Computed values

When orthorhombic La4FeSb2S10 (space group Pbcm) is calculated with r2SCANh, the energy of formation is -1.7 eV per atom.
We ran MS2 on Rb3Sb2Br9 (space group P-3m1) and found that its energy of formation is -1.2 eV per atom.
Measurements on SbSeI (Pnma) find a formation enthalpy of -77.31 kJ/mol (powder, 298 K, electromotive force). We ran r2SCAN-L on SbSeI (space group Pnma) and found that its energy of formation is -0.3 eV per atom.
In the lab, MnCO3 (R-3c) shows a formation enthalpy of -889.3 kJ/mol (rhodochrosite, 298 K). When calcite-type MnCO3 is calculated with DFT (r2SCAN), the energy of formation is -1.7 eV per atom.
Experimentally, K2Hg(CN)4 (Fd-3m) has a formation enthalpy of -32.2 kJ/mol. We ran r2SCAN+rVV10, corrected for spin-orbit coupling on cyanospinel K2Hg(CN)4 and found that its energy of formation is 0.0 eV per atom.
When Tl-2212 (Tl2Ba2CaCu2O8) is calculated with r2SCAN+U, the energy of formation is -1.8 eV per atom.
As measured, CuGaTe2 (I-42d) has a formation enthalpy of -168.2 kJ/mol. We ran PBE+D3 on chalcopyrite CuGaTe2 and found that its energy of formation is -0.2 eV per atom.
We ran DFT (r2SCAN) on NaInTe2 (space group I4/mcm) and found that its energy of formation is -0.7 eV per atom.